According to PET-OMat-S (machine-learned potential), TiWCu [P4/nmm] has a volume per atom of 14.8 Å3/atom. At the DFT-LDA level, orthorhombic Sb2Se3 [Pnma] shows a volume per atom of 26.1 Å3/atom. Experiment gives it a volume of 27.09 Å³/atom (diffraction). At the r2SCAN+rVV10 level, Ni$_2$CuAl$_4$ [R3m, No. 160] shows a volume per atom of 13.1 Å3/atom. At the r2SCAN+D3(BJ) level, LiZnCl3 [C2/m] shows a volume per atom of 22.2 Å3/atom. At the hybrid DFT (HSE06) level, La$_2$Os$_4$GaCu$_3$C$_2$ [I4mm, No. 107] shows a volume per atom of 15.5 Å3/atom. According to PET-MAD-S 1.6 (machine-learned potential), Ca$_2$AgGa$_5$ [Cmcm, No. 63] has a volume per atom of 20.6 Å3/atom. At the DFT (PBEsol) level, Y3Lu3Ru4Ni2 [I4/mmm] shows a volume per atom of 18.2 Å3/atom. At the SevenNet-0 (machine-learned potential) level, Ru$_3$As$_2$ [P$\bar{3}$m1, No. 164] (remark: doubtful: it relaxed to a cell whose proportions differ from the given one's by over 8%) shows a volume per atom of 15.7 Å3/atom. According to PET-OMat-S (machine-learned potential), Ni2AgAl3 [P3m1] has a volume per atom of 14.1 Å3/atom. At the DFT (PBEsol) level, HfTiAuCu [P4mm, No. 99] shows a volume per atom of 16.4 Å3/atom. According to MACE-MPA-0 (machine-learned potential), VTaO$_4$ [P2$_1$/c, No. 14] has a volume per atom of 11.5 Å3/atom. According to DFT (r2SCAN), LaY$_5$As$_5$P [Cm, No. 8] has a volume per atom of 25.2 Å3/atom. According to PET-OMat-S+D3(BJ) (machine-learned potential), ZnSe [Pmmn] has a volume per atom of 24.5 Å3/atom. In the lab, ZnSe (F-43m) shows a volume of 22.55 Å³/atom (diffraction). At the DFT (PBEsol) level, Y$_5$CuGa$_4$ [P4/mmm, No. 123] shows a volume per atom of 21.6 Å3/atom. At the PET-MAD-S 1.6 (machine-learned potential) level, Ag$_5$AuSn$_4$Sb$_4$ [P$\bar{1}$, No. 2] (remark: doubtful: the cells may differ in a second way, such as a distortion that only some of them made, so their differences needn't come from the stated change) shows a volume per atom of 24.2 Å3/atom. At the DFT (PBEsol) level, ordered CoSn$_{0.5}$Ge$_{0.5}$ [P2$_1$/c, No. 14] shows a volume per atom of 14.3 Å3/atom. According to DFT (PBEsol), GaAlP2 [P2/m] has a volume per atom of 20.6 Å3/atom. According to hybrid DFT (HSE06), CsRb2ScF6 [Fm-3m] has a volume per atom of 22.2 Å3/atom. At the DFT (PBEsol) level, BaSrCaTcO$_6$ [I$\bar{4}$, No. 82] shows a volume per atom of 13.8 Å3/atom. According to r2SCAN+rVV10, K$_2$LiScCl$_6$ [I4/m, No. 87] has a volume per atom of 24.1 Å3/atom. According to DFT (PBEsol), Hf$_2$CrB$_6$ [P6/mmm, No. 191] has a volume per atom of 9.1 Å3/atom. According to DFT (PBEsol), Ti$_6$Ru$_4$CuRh [I4/mmm, No. 139] has a volume per atom of 14.1 Å3/atom. According to DFT (r2SCAN), SrMgCu$_2$Si$_2$ [C2/m, No. 12] has a volume per atom of 18.2 Å3/atom. According to SCAN+rVV10, Al$_2$InSi$_3$C$_3$N$_3$ [P31m, No. 157] has a volume per atom of 11.0 Å3/atom.